We ran PW91 on FeCo (R-3m) and found that its formation energy is 0.05 eV atom⁻¹.

We ran PBEsol on GaVC2 (Cm) (+4.5% biaxial strain in the (001) plane) (remark: doubtful: the gap is so narrow that the bands may be inverted) and found that its mh* (harmonic average over directions) is 1.386 m_0.

When In2Hf4BO (P-3m1) is calculated with r2SCAN, the formation energy is -0.90 eV atom⁻¹.

When PtSi (P4/nmm) is calculated with RPBE, the Fermi-level density of states is 0.119 states/eV per atom.

We ran PBE on MoMnN2 (P-6m2) (with the lattice vectors of WMoN2) and found that its net magnetization is 0.88 μB per atom.

Measurements on C (diamond, Fd-3m) find a shear modulus of 532.6 GPa (single crystal, GHz-ultrasonic interferometry) and a Young's modulus of 1200 GPa (298 K). When lonsdaleite (C) (P63/mmc) is calculated with PBE, the VRH shear modulus G is 523.5 GPa, the VRH Young's modulus is 1120 GPa, the elastic stiffness constant C11 is 1182 GPa, the elastic stiffness constant C12 is 95.87 GPa and the elastic stiffness constant C13 is 14.02 GPa.

We ran SevenNet-0 (machine-learned potential) on AlGa2P3 (Cm) and found that its energy relative to the ordered Imm2 structure is 0.030 meV atom⁻¹.

When Zn2HgCd2S5 (Cm) is calculated with PET-MAD-S 1.6 (machine-learned potential) (remark: without LO-TO splitting), the maximum zone-center phonon frequency (no LO-TO splitting) is 316 cm-1.

When 1T-PtSe2 (P-3m1) (ε = -3% along [1-100], all other strain components zero) is calculated with optB88-vdW (remark: doubtful: it relaxed to a cell whose proportions differ from the given one's by over 8%), the DOS near EF (about ±0.2 eV) is 0.184 states/eV per atom, the total energy per atom referenced to zero strain is 10.42 meV atom⁻¹ and the σ (uniaxial, tension positive) is -5.173 GPa.

When AlIn4Sr5 (P4/mmm) is calculated with PBEsol, the mean atomic volume is 31.5 Å3/atom.

When YSi2TaO8 (I-4m2) (+2% uniaxial strain along [100]) is calculated with HSE06@PBE, the calculated band gap Eg is 5.27 eV.

When a 2D sheet of Sn2S3Se is calculated with PBEsol (remark: doubtful), the VBM depth below vacuum is 6.79 eV.